Calculated properties

NbRu3Si2 in P4/mmm, Mo atom occupying a Nb lattice site, 1 out of 4 by SOGGA -> density of states within about 0.4 eV of the Fermi level 0.566 states/eV per atom
Cr3Si-type Nb3Si by rVV10 -> density of states within about 0.4 eV of the Fermi level 1.085 states/eV per atom
ZrIr2Ni in P4/mmm, Ag atom occupying a Ni lattice site, 1 out of 8 by GGA-PBEsol -> substitution energy 1.03 eV
Sc3CoAu2 in P4/mmm, neutral Au-on-Sc antisite (14-fold site), 24-atom cell, from the pure elements by PET-OMat-S (machine-learned potential) -> formation energy 0.91 eV
Pt5Cu in P4/mmm, (110) surface, 5.8 Å thick film by vdW-DF3-opt2 (remark: doubtful: it includes the strain energy of another functional's geometry) -> surface energy 2.24 J/m²
CsRbLi4Sb2 in Pmm2, neutral Rb vacancy, 32-atom cell by r²SCAN (remark: doubtful) -> net spin moment of the cell 0.500 μB, largest spin moment on one atom 0.046 μB
MnCu4ZnAl2 in P4/mmm by optB88-vdW -> density of states within about 0.4 eV of the Fermi level 0.373 states/eV per atom, spin polarisation near the Fermi level -17.86 %, largest spin moment on one atom 3.160 μB
Li4UO5 in I4/m, (110) surface, 18.9 Å film by TASK -> calculated band gap 2.55 eV
Mg2SeI2, Te substituting for Se in a sheet, 1 in 7 by HSE -> electron affinity 3.33 eV
Mg2RhAu4 in I4/mmm, neutral Rh-on-Au antisite, 28-atom cell by LDA -> density of states within about 0.4 eV of the Fermi level 0.486 states/eV per atom
BaSrPbS4 in P21/m by PET-OMat-S (machine-learned potential) -> highest zone-centre vibration of the computed cell 335.2 cm⁻¹
VMo2CrN4 in P3m1, (11-20) surface, 4.2 Å thick film by HSE (remark: doubtful: it includes the strain energy of another functional's geometry) -> surface energy 2.93 J/m²
GaSF, Br atom occupying a S lattice site in a sheet, 1 out of 12 by GGA-PBEsol -> calculated widest gap near the Fermi level 3.228 eV, calculated gap between filled and empty levels 0.000 eV
MnCo2Sn in P4/mmm, neutral Co-on-Sn antisite defect, supercell size: 32 atoms, reference: pure elements by GGA-PBEsol -> formation energy 0.97 eV
GdAuSn in P6_3mc by GGA-PBEsol -> lattice constant a 4.663 Å, lattice constant c 7.386 Å, density 11.29 g/cm³, mean distance to the nearest neighbour 2.858 Å, shortest distance between two atoms 2.785 Å [measured: a = 4.66, c = 7.43 Å (powder X-ray diffraction)]
Ba5Sr2Ca5 in C2/m, La atom occupying a Sr lattice site, 1 out of 6 by r²SCAN+SOC -> density of states within about 0.4 eV of the Fermi level 1.409 states/eV per atom
GdCd2 in P6/mmm, (11-20) surface, 4.9 Å thick film by HSE -> net magnetic moment 2.89 μB per atom
Pd6MnNiS8 in P2/m by GGA-PBEsol -> net magnetic moment 0.22 μB per atom
Cr3GaTiSe8 in R3m, neutral Cr vacancy, 26-atom cell, from the pure elements by GGA-PBEsol -> formation energy 2.68 eV
Ti3InN in Cmmm, neutral N interstitial, 30-atom cell, from the pure elements by HSE (remark: doubtful: it includes the strain energy of another functional's geometry) -> formation energy -1.15 eV
CuPN2 in I-42d, Pt substituting for Cu, 1 in 8 by N12 (remark: doubtful: it includes the strain energy of another functional's geometry) -> substitution energy 2.79 eV
Ge5Si2C9 in P1, Sn substituting for Ge (site 2 of 5), 1 in 15 by GGA-PBEsol -> density of states within about 0.4 eV of the Fermi level 0.173 states/eV per atom
Mg4Au2In in R-3m, (10-11) surface, 4.0 Å thick film by HSE (remark: doubtful) -> work function 3.22 eV
Fe4Co3 in R-3m by r²SCAN -> density of states within about 0.2 eV of the Fermi level 0.390 states/eV per atom, spin polarisation near the Fermi level -31.87 %, largest spin moment on one atom 3.016 μB
ZrRuRhGa in F-43m, (110) surface, 6.6 Å thick film by HSE -> work function 4.03 eV
Cs2NaInH6 in Fm-3m, neutral missing Cs atom, periodic cell with 40 atoms by rMS-RPBEl -> calculated widest gap near the Fermi level 1.932 eV, calculated gap between filled and empty levels 0.000 eV
SrRh2Sn2 in Cmme, Bi atom occupying a Sn lattice site (5-fold site), 1 out of 12 by HSEsol -> density of states within about 0.4 eV of the Fermi level 0.453 states/eV per atom
ScBi3O6 in P21/c, neutral O vacancy (site 1 of 3), 40-atom cell, from the pure elements by r²SCAN -> formation energy 3.72 eV
Sc2TiRu3Si3 in Amm2, (010) surface, 5.8 Å thick film by r²SCAN -> mean distance to the nearest neighbour 2.499 Å, distance between the film's outermost nuclei 4.567 Å, shortest distance between two atoms 2.354 Å
Ag4CdGe2S7 in Cc, Ga substituting for Ge (site 1 of 2), 1 in 4 by LDA (remark: doubtful: it includes the strain energy of another functional's geometry) -> substitution energy -0.28 eV
hafnium germanate (HfGeO4) in I4_1/amd by HSE -> density 7.605 g/cm³, mean distance to the nearest neighbour 1.798 Å, lattice constant a 6.645 Å, lattice constant c 6.233 Å, mean distance from Ge to its 4 nearest neighbours 1.737 Å
ZnVO3 in P-1 by HSE -> lattice constant a 5.360 Å, lattice constant b 5.505 Å, lattice constant c 5.806 Å, density 3.934 g/cm³, mean distance to the nearest neighbour 1.807 Å, shortest distance between two atoms 1.688 Å